DFT results

formula, symmetry, case, lab value, theory, remark, result
Pb3SnSe3Te, Amm2, -, -, CAM-B3LYP, "doubtful: the run may have ended in a false, metastable or unconverged electronic or spin state", calculated smallest direct gap 0.599 eV
WNi3, P4/mmm, -, -, WC, -, density of states within about 0.2 eV of the Fermi level 1.396 states/eV per atom; mean Fermi velocity 2.426 10⁵ m/s
tetragonal BaLaTi2N5, "P4/mmm, no. 123", uniaxial strain ∥ [001]: +1%, -, PBEsol, -, "density of states within about 0.2 eV of the Fermi level 0.602 states/eV per atom; energy relative to the unstrained cell 0.602 meV/atom; uniaxial stress, positive in tension 1.810 GPa"
monoclinic RuIrAg3Al5, "Cm, no. 8", -, -, r2SCAN+SOC, -, density of states within about 0.2 eV of the Fermi level 0.301 states/eV per atom
BaPdGa6, P4/mmm, +1% biaxial strain in the (001) plane, -, PBEsol, -, "energy relative to the unstrained cell 1.231 meV/atom; mean in-plane stress, positive in tension 1.103 GPa"
orthorhombic CuAl, "Cmcm, no. 63", -, CuAl (C2/m): volume 14.03 Å³/atom (diffraction), PBEsol, -, volume 13.4 Å³ per atom
hexagonal Nb2AuC, "P63/mmc, no. 194", "(11-20) biaxial strain, ε = +2%", -, MS-B86bl, -, density of states within about 0.2 eV of the Fermi level 0.527 states/eV per atom
tetragonal Ca2TaPt4Si3, "P-4m2, no. 115", -, -, optB86b-vdW, -, density of states within about 0.2 eV of the Fermi level 0.677 states/eV per atom
monoclinic Cu4CoSi2S7, "C2, no. 5", -, -, TASK, not the ground state, calculated band gap 0.60 eV
IrInF6, R-3m, -, -, PBEsol, -, mean electron mass 1.23 electron masses
cubic CrPb, "P213, no. 198", -, -, r2SCAN, not the ground state, volume 22.8 Å³ per atom
monoclinic NbCrSe5, "P21/m, no. 11", -, -, r2SCAN+rVV10, -, net moment 0.41 μB per atom